First-principles data

Task: estimate the PBEsol result for W₂ScB₆ (space group P6/mmm).
Answer: shear modulus (VRH average) 195.0 GPa, Young's modulus E in the Hill approximation 480.5 GPa, elastic stiffness coefficient c11 599.2 GPa, elastic stiffness coefficient c12 126.1 GPa, elastic stiffness coefficient c13 215.2 GPa and elastic stiffness coefficient c33 395.7 GPa

Task: estimate the PBEsol result for TaCuAg₂Te₄ (space group P4̄2m) (at p = 1.5 GPa).
Answer: frequency of the lowest Γ-point optical mode (negative values denote imaginary frequencies) 38.83 cm^-1, mean high-frequency relative permittivity 9.047 and orientationally averaged refractive index in the long-wavelength limit 3.008

Q: What does CAM-B3LYP+SOC give for PtN₂O₂ (space group R3̄m) (at p = 2 GPa)?
A: The calculated lowest direct bandgap is 7.400 eV.

Q: What does r²SCAN+SOC give for Pd2Au (space group I4/mmm)?
A: The mean density of states in a window of roughly ±0.2 eV centred on EF is 1.227 states/eV per atom.

Task: estimate the BLYP result for InCu₄Ca (space group F4̄3m) (uniaxial strain ∥ [001]: +1.5%).
Answer: mean density of states in a window of roughly ±0.2 eV centred on EF 0.475 states/eV per atom, elastic strain energy 0.945 meV/atom and uniaxial stress σ (positive in tension) 1.111 GPa

Q: What does SevenNet-l3i5 (machine-learned potential) give for GaSc₂YN (space group P4/mmm)?
A: The frequency of the lowest Γ-point optical mode (negative values denote imaginary frequencies) is 32.39 cm^-1.

Q: What does LDA give for lime (CaO) (uniaxial strain ∥ [110]: -0.8%)?
A: The low-frequency dielectric constant is 14.7.
As measured, unstrained CaO (Fm-3m) has a static permittivity of 11.8 (283 K, dielectric measurement at 2 MHz).

Task: estimate the PBEsol result for In₃Ba₃Ge₂SbO₁₄ (space group P321).
Answer: frequency of the lowest Γ-point optical mode (negative values denote imaginary frequencies) -50.92 cm^-1, mean high-frequency relative permittivity 3.737, orientationally averaged refractive index in the long-wavelength limit 1.933 and signed birefringence (nε − nω) 0.035

Q: What does r²SCAN+rVV10 give for TaCs₃Te₂Po₂ (space group Fmm2)?
A: The harmonic average of the effective mass of holes over crystal directions is 0.961 m0.

Task: estimate the r2SCAN result for AgYS₂ (space group P4̄2₁m) (remark: without LO-TO splitting).
Answer: highest-frequency Γ mode without LO–TO splitting 323 cm^-1

Task: estimate the vdW-DF result for VO₃ (space group R3̄m).
Answer: calculated VBM–CBM gap 0.00 eV

Q: What does HSE06 give for AlBN2 (space group Pmc21)?
A: The calculated lowest direct bandgap is 6.082 eV.

Task: estimate the r2SCAN result for Au₈WHf (space group Cmmm).
Answer: theoretical density 18.32 g/cc, mean distance to the closest neighbouring atom 2.875 Å, lattice parameter a 4.175 Å, b 20.16 Å, unit-cell parameter c 4.176 Å and average distance from the Hf site to its 12 nearest neighbors 2.891 Å

Q: What does HSE06 give for L11 PtPd (space group R-3m)?
A: The mean density of states in a window of roughly ±0.2 eV centred on EF is 1.179 states/eV per atom and the mean magnitude of the group velocity on the Fermi surface is 4.721 10⁵ m/s.

Q: What does HSE06 give for ScCuSe₂ (space group P3m1)?
A: The mean atomic volume is 26.0 Å³/atom.

Task: estimate the AM05 result for cubic perovskite NbBaO₃ (space group Pm3̄m).
Answer: mean density of states in a window of roughly ±0.2 eV centred on EF 0.244 states/eV per atom

Task: estimate the vdW-DF3-opt2 result for Sn₂Sc₆SiTe₃ (space group C2/m) (at p = 1 GPa).
Answer: mean density of states in a window of roughly ±0.4 eV centred on EF 0.316 states/eV per atom

Task: estimate the LDA result for Cu₃PTe₄ (space group P4̄3m).
Answer: mean density of states in a window of roughly ±0.2 eV centred on EF 0.427 states/eV per atom

Task: estimate the r2SCAN result for ZnAgTi₂ (space group I4/mmm).
Answer: mean atomic volume 16.0 Å³/atom

Q: What does LAK give for TiMnRhGe (space group F-43m) (+1.6% biaxial strain in the (001) plane)?
A: The calculated lowest direct bandgap is 0.660 eV.

Task: estimate the r2SCAN result for GaCuCoTi (space group F4̄3m) (at p = 4 GPa).
Answer: frequency of the lowest Γ-point optical mode (negative values denote imaginary frequencies) 136.5 cm^-1

Q: What does r²SCANh give for AuPO₄ (space group I4̄) (using the AuAsO₄ cell parameters)?
A: The calculated lowest direct bandgap is 2.825 eV.

Q: What does HSE06 give for LiLaPtSn (space group F-43m)?
A: The calculated VBM–CBM gap is 0.90 eV.

Q: What does PBEsol give for InSc₂YN₄ (space group Pmmm) (remark: doubtful)?
A: The mean high-frequency relative permittivity is 10.21 and the orientationally averaged refractive index in the long-wavelength limit is 3.195.

Q: What does BEEF-vdW give for HfZrAl (space group P63/mmc)?
A: The mean density of states in a window of roughly ±0.2 eV centred on EF is 0.930 states/eV per atom.

Task: estimate the PBEsol result for Li2RuZnC6N6 (space group Fm-3m).
Answer: frequency of the lowest Γ-point optical mode (negative values denote imaginary frequencies) -180.7 cm^-1

Q: What does r2SCAN give for Ti6PtAu (space group Pm-3) (on the lattice of Ti6PtIn)?
A: The mean distance to the closest neighbouring atom is 2.608 Å and the average distance from the Au site to its 12 nearest neighbors is 2.871 Å.

Q: What does Stillinger-Weber (force field) give for Hg₂STe (space group P3m1)?
A: The mean atomic volume is 29.0 Å³/atom.

Task: estimate the HISS result for ZnPd₂Ni (space group Fm3̄m) (using the NiAu₂Zn cell parameters).
Answer: calculated VBM–CBM gap 0.00 eV

Task: estimate the r2SCAN result for Li₂Rb₂OBr₂ (space group I4/mmm).
Answer: formation energy per atom -1.72 eV/atom

Q: What does r2SCAN give for In₂BiCsBr₆ (space group R3)?
A: The CBM effective mass is 1.02 m0.

Q: What does PBEsol give for Ra2ZnSeO6 (space group Fm-3m) (remark: doubtful: the cell is unstable against strain in DFT)?
A: The elastic stiffness coefficient c11 is 116.5 GPa, the elastic stiffness coefficient c12 is 126.7 GPa and the elastic stiffness coefficient c44 is 88.74 GPa.